compound & symmetry & functional & remark & top zone-centre optical mode [cm^-1] & experiment \\
\hline
Zr₃NbC₂N₂ & P6̄m2 & PET-OMAD-S (machine-learned potential) & without LO-TO splitting & 680 & - \\
InGa₅P₆ & P3m1 & DFT (PBEsol) & without LO-TO splitting & 383 & - \\
SrScSb & I4/mmm & DFT (PBEsol) & without LO-TO splitting & 217 & - \\
Cu3N & P6322 & MACE-MPA-0 (machine-learned potential) & without LO-TO splitting & 485 & Cu3N (cubic anti-ReO3, Pm-3m): highest zone-centre phonon = 629.1 cm⁻¹ (film, FTIR reflectivity and transmissivity) \\